Within r2SCAN meta-GGA, trigonal Sc-Zn-Ga compound Sc3Zn2Ga (P-3m1, no. 164) is found to have an average DOS within approximately ±0.2 eV of the Fermi level of 0.678 states/eV per atom.
Within GGA-PBEsol, orthorhombic HfGeO4 (Cmmm, no. 65) (pressurized to 20 GPa) is found to have a V/N of 10.2 Å3/atom. Experimentally, HfGeO4 (I41/a) at ambient pressure has a volume of 10.34 Å³/atom (diffraction).